DFT results

Calculations on wurtzite aluminium nitride [P63mc, No. 186] with DFT (PBE) yield a static dielectric constant of 8.7. In experiments on it, the static permittivity is 8.8 (at 10 GHz).
With DFT (PBEsol), we obtain for HfTi3Si2Ge2 [Pm, No. 6] (-1% axial strain in the [100] direction) a density of states within about 0.2 eV of the Fermi level of 0.283 states/eV per atom, an energy relative to the unstrained cell of 1.381 meV/atom and a uniaxial stress, positive in tension of -2.535 GPa.
With DFT (PBEsol), we obtain for nickel disilicide [Fm-3m, No. 225] a density of states within about 0.2 eV of the Fermi level of 0.294 states/eV per atom, a mean Fermi velocity of 6.676 10⁵ m/s, a shear modulus (Hill average) of 52.16 GPa, a Young's modulus (Hill average) of 141.0 GPa, an elastic constant C11 of 198.3 GPa and an elastic constant C12 of 138.4 GPa.
With SevenNet-l3i5 (machine-learned potential), we obtain for AlWN2 [P63/mmc, No. 194] a formation energy of -0.62 eV per atom.
Calculations on TaMoTe4 [P-6m2, No. 187] ((0001) plane strained biaxially by -1.2%) with rev-vdW-DF2 yield a volume of 25.7 Å³ per atom.
With r2SCAN meta-GGA, we obtain for AuCu5Sn6 [P-3m1, No. 164] (at a pressure of 2 GPa) a density of states within about 0.4 eV of the Fermi level of 0.299 states/eV per atom.
With PET-MAD-S 1.6 (machine-learned potential), we obtain for InGaAl4N6 [Cm, No. 8] a volume of 11.4 Å³ per atom.
Calculations on gallium(III) arsenide [F-43m, No. 216] (in the GaP lattice) with DFT (PBEsol) yield a mean electronic relative permittivity of 11.90, a long-wavelength refractive index (mean over directions) of 3.450 and a birefringence (extraordinary less ordinary index) of 0.000. Measurements on unstrained GaAs (F-43m) find an electronic permittivity of 10.9 (used at 9-11 um) and a refractive index of 3.5.
With DFT (PBEsol), we obtain for calcium titanium oxide [R3m, No. 160] a density of 3.928 g/cm³, a mean distance to the nearest neighbour of 1.978 Å, a lattice constant a of 5.430 Å, a lattice constant c of 6.752 Å and a mean distance from the Ca site to its 12 nearest neighbours of 2.742 Å. In experiments on CaTiO3 (perovskite, Pnma), the density is 4 g/cm³ (approximate).
With DFT (PBE), we obtain for TiTa5Ru6 [P2/m, No. 10] a volume of 15.8 Å³ per atom.
Calculations on Fe2AlB2 MAB phase with DFT (PBEsol) yield a density of 5.996 g/cm³, a mean distance to the nearest neighbour of 1.995 Å, a lattice constant a of 2.892 Å, a lattice constant b of 10.99 Å, a lattice constant c of 2.793 Å and a mean distance from the Fe site to its 6 nearest neighbours of 2.123 Å. When it is measured, a = 2.925, b = 11.033, c = 2.868 Å (neutron powder diffraction, on the paper's own axes).
With DFT (PBE), we obtain for Pb2HfSnO6 [P4/mmm] a hole mass (harmonic mean over directions) of 0.497 m_e.
Calculations on Sc5Ga2N7 [R-3m] with DFT (PBE) yield a lattice constant a of 3.166 Å, a lattice constant c of 53.35 Å, a density of 4.973 g/cm³, a mean distance to the nearest neighbour of 2.217 Å, a shortest distance from N to its first shell of neighbours of 2.185 Å and a longest distance from N to its first shell of neighbours of 2.251 Å.
Calculations on a 2D form of boron nitride with DFT (PBEsol) yield a theoretical smallest direct gap of 4.645 eV.
Calculations on SrGaSi2 [P4/mmm, No. 123] (at a pressure of 0.5 GPa) with r2SCAN meta-GGA yield a density of states within about 0.2 eV of the Fermi level of 0.501 states/eV per atom.
Calculations on rock-salt zirconium mononitride [Fm-3m, No. 225] (at a pressure of 10 GPa) with r2SCAN meta-GGA yield a volume of 11.6 Å³ per atom. Measurements on ZrN (Fm-3m) at ambient pressure find a volume of 11.99 Å³/atom (diffraction).